Computed values

formula  symmetry  system  expt.  method  atomic volume [Å^3/atom]
fluoroperovskite CaTlF3  -  -  -  PET-OMat-S (machine-learned potential)  18.4
ordered Ga0.5Al0.5P  P3m1  -  -  PBE  20.9
Sn2CdMgO6  Pmn2_1  biaxially strained by +0.75% in the (001) plane  -  PBEsol  11.7
BST50  Pmm2  -  -  MACE-MPA-0+D3(BJ) (machine-learned potential)  12.5
β-NaFeO2-type lithium thioindate  -  -  volume = 22.43 Å³/atom (diffraction)  PBE  23.4
SnTiBa2O6  Amm2  +0.8% [100] uniaxial strain  -  optB88-vdW  14.3
InAl4GaN6  P3m1  +1% biaxial strain in the (10-10) plane  -  LDA  11.3
ZrSi3O8  C2/m  -  -  rigid-ion Morse (force field)  9.4